Calculated properties

The (010) face of FeW4(N3)23NF (P1) was studied in r2SCAN+rVV10, where its surface energy equals 0.52 J/m².

Within r2SCAN, lithium iridate (Li2IrO3) (C2/c) is found to have a shear modulus of 75 GPa and a Young's modulus of 190 GPa.

RbSn30MoSe32 (P1) was studied in r2SCAN+rVV10, where its formation energy equals -0.48 eV per atom.

Within r2SCAN, silver niobium oxide (AgNbO3) (R3c) is found to have a density of 6.73 g/cm³, an energy above competing phases of 15 meV/atom and a cohesive energy of 5.64 eV/atom. In experiments on AgNbO3 (phase not stated), the density is 6.8 g/cm³ (theoretical (X-ray) density).

Within PBEsol, the (211) face of Ba5Ga2 (Ibam) is found to have a work function of 2.13 eV.

Within vdW-DF-cx, 3R-NbSe2 (R3m) is found to have a formation energy of -0.88 eV per atom.

Within r2SCAN, Ca8Ge11OsO32 (C2/m) (remark: the magnetic order is undecided) is found to have a magnetic moment of 0.00 μB per atom.

Within r2SCAN, Eu2NiN (Cmcm) is found to have a magnetic moment of 3.27 μB per atom.

Within HSE06, α-trizinc divanadate is found to have a computed band gap of 4.33 eV. When it is measured, the band gap is 2.96 eV (powder, UV-vis absorption edge with integrating sphere).

Zn4TeSeS2 (I-4) was studied in HSE06, where its computed band gap equals 2.56 eV.

SiCH2 (P3m1) was studied in r2SCAN, where its magnetic moment equals 0.00 μB per atom.

Within r2SCAN+rVV10, Bi3SbTe2 (C2/c) is found to have a magnetic moment of 0.00 μB per atom.

Sr3LuInO6 (R-3c) was studied in r2SCAN, where its shear modulus equals 55 GPa and its Young's modulus equals 140 GPa.

Within HSE06, Mg4Ni3O8 (I4/mmm) is found to have a computed band gap of 2.66 eV.

Within HSEsol, Ba3In2P4 (C2/c) is found to have a formation energy of -0.96 eV per atom.

Within r2SCAN, Ag3HgRu4O12 (R3m) is found to have a magnetic moment of 0.25 μB per atom.